Calculated properties

With SCAN, we obtain for LaYGa2O6 (space group R32, No. 155) a calculated smallest valence-to-conduction band gap at the same k-point of 4.140 eV. Experimentally, PbO (P4/nmm) has a volume of 19.67 Å³/atom (182 K, diffraction). With SevenNet-0+D3(BJ) (machine-learned potential), we obtain for PbO (lead(II) oxide) (space group Pmn21, No. 31) a mean atomic volume of 18.3 A^3/atom. With PET-OMat-S+D3(BJ) (machine-learned potential), we obtain for W2S3Te (space group Pmc21, No. 26) a Hill-averaged shear modulus GH of 38.70 GPa, an E_VRH of 94.73 GPa and a Voigt-Reuss-Hill Poisson ratio ν_VRH of 0.224. Measurements on InTe (Fm-3m) find a volume of 29.22 Å³/atom (diffraction). With PBEsol+D3, we obtain for InTe (indium monotelluride) (space group P63/mmc, No. 194) a mean atomic volume of 33.9 A^3/atom. With rigid-ion Morse (force field), we obtain for Ba2SrTi3O9 (space group P3m1, No. 156) (-1.5% biaxial strain in the (001) plane) (remark: doubtful) a mean atomic volume of 12.3 A^3/atom. Experiment gives MoSi2 (P6422) a density of 6.29 g/cm³ (C40, hexagonal, X-ray) and a = 4.605 Å (CrSi2 type (C40), high-temperature). Calculations on beta-molybdenum disilicide with PBE yield a calculated density of 6.205 g/cm^3, an average distance from each atom to its closest neighbor of 2.571 Å, a unit cell dimension a of 4.618 Å, a unit cell dimension c of 6.614 Å and a ⟨dNN⟩ (Mo site, 10-fold coordination) of 2.632 Å. With r2SCAN, we obtain for α-Zr (space group P63/mmc) a N(E) within ~0.2 eV of EF of 0.838 states/eV per atom and a mean magnitude of the group velocity on the Fermi surface of 3.792 10⁵ m/s. Calculations on a 2D sheet of Cd2ZnCl6 (+3.6% biaxial strain in its plane) with HSE06 yield a calculated bandgap energy of 5.64 eV. With PBEsol, we obtain for GeSi2 (space group P-3m1, No. 164) a calculated bandgap energy of 0.47 eV. With optB88-vdW, we obtain for WCo3Si4 (space group R3, No. 146) a calculated bandgap energy of 0.00 eV. Calculations on a 2D sheet of WSSe with PBEsol (remark: doubtful) yield an electron affinity χ of 4.00 eV. With GW (G0W0 from PBE), we obtain for In2PAs (space group P3m1) a calculated bandgap energy of 0.58 eV. With PET-OMat-S (machine-learned potential), we obtain for In2GaNAs2 (space group Cm, No. 8) a Hill-averaged shear modulus GH of 33.49 GPa, an E_VRH of 86.29 GPa, a Voigt-Reuss-Hill Poisson ratio ν_VRH of 0.288, a hardness (Vickers, empirical estimate) of 5.057 GPa, a speed of sound (longitudinal, polycrystalline) of 4.436 km/s and a transverse elastic wave velocity in the polycrystal of 2.420 km/s. As measured, Ru2Si3 (P-4c2) has a band gap of 0.44 eV (tetragonal, high-temperature phase, above 1200 K, high-temperature resistivity). Calculations on tetragonal Ru2Si3 (space group P-4c2) with PBEsol yield a calculated bandgap energy of 0.37 eV. Experimentally, FeTiO3 (R-3) has a formation enthalpy of -1233.3 kJ/mol (ilmenite, 298 K). Calculations on ilmenite iron(II) titanate (space group R-3, No. 148) with PBE+rVV10L (remark: doubtful: it includes the strain energy of another functional's geometry) yield a formation enthalpy of -2.28 eV per atom. In experiments on NbB2 (P6/mmm), the Debye temperature is 720 K (300 K). With PBE, we obtain for AlB2-type niobium diboride a Debye temperature from elastic constants of 859.4 K. Calculations on NbWMo2Ge8 (space group Pmmm, No. 47) (+2% uniaxial strain along [100], other dimensions held) with LDA yield a N(E) within ~0.4 eV of EF of 0.303 states/eV per atom. Calculations on WGeSi (space group I4mm) with PET-OMat-S (machine-learned potential) yield a formation enthalpy of -0.10 eV per atom. Calculations on Hf3CoPd2Ge3 (space group Amm2) (+1.5% shear strain between [010] and [100]) with PBE yield a N(E) within ~0.2 eV of EF of 0.590 states/eV per atom, an E_strain of 1.043 meV atom⁻¹ and a shearing stress of 1.348 GPa. Calculations on Mg2ZrSiO6 (space group R3) with PBE+U yield a mean atomic volume of 10.2 A^3/atom. Experiment gives DyNiSb (F-43m) a volume of 20.92 Å³/atom (diffraction). With PBEsol, we obtain for DyNiSb (space group F-43m, No. 216) a mean atomic volume of 20.6 A^3/atom. Experimentally, Mo0.25W0.75S2 (alloy, P63/mmc) has an optical gap of 1.9 eV (1 layer, reflectance contrast at room temperature). With PBEsol, we obtain for W3MoS8 (space group Imm2, No. 44) (+2.25% shear strain between [100] and [010]) a calculated bandgap energy of 0.78 eV. Calculations on PdCo2 (space group P-6m2) with MACE-MPA-0 (machine-learned potential) yield a formation enthalpy of 0.08 eV per atom. Calculations on InAl5P3As3 (space group Cm, No. 8) with PET-MAD-S 1.6 (machine-learned potential) yield a Hill-averaged shear modulus GH of 39.93 GPa, an E_VRH of 100.8 GPa, a Voigt-Reuss-Hill Poisson ratio ν_VRH of 0.262, a hardness (Vickers, empirical estimate) of 6.030 GPa, a speed of sound (longitudinal, polycrystalline) of 5.958 km/s and a transverse elastic wave velocity in the polycrystal of 3.385 km/s. Calculations on Zr2CN (space group P4/mmm, No. 123) with r2SCAN yield a mean atomic volume of 12.6 A^3/atom. Calculations on rocksalt hafnium carbide with SevenNet-l3i5 (machine-learned potential) (remark: without LO-TO splitting) yield a highest phonon wavenumber at q = 0 (without LO–TO splitting) of 314 cm-1. With PET-OMat-S (machine-learned potential), we obtain for In5As2Sb3 (space group R3m, No. 160) a mean atomic volume of 33.7 A^3/atom. With PBE, we obtain for SbNiO3 (space group R3) a formation enthalpy of -0.98 eV per atom. With GFN1-xTB (tight binding), we obtain for Ag4FCl3 (space group P4/mmm) (-1% biaxial strain in the (110) plane) a calculated smallest valence-to-conduction band gap at the same k-point of 2.352 eV. With PBEsol, we obtain for stannite Cu2HgGeS4 (space group I-42m, No. 121) (+0.75% uniaxial strain along [110]) an E_strain of 0.263 meV atom⁻¹ and a uniaxial stress (tension positive) of 0.628 GPa. With PBE, we obtain for Ga3In2P5 (space group R3m) a mh* (harmonic average over directions) of 0.164 m_e. Calculations on a 2D sheet of HfZrSeS3O2 (+1% biaxial strain in its plane) with PBE (remark: doubtful) yield an electron affinity χ of 3.98 eV.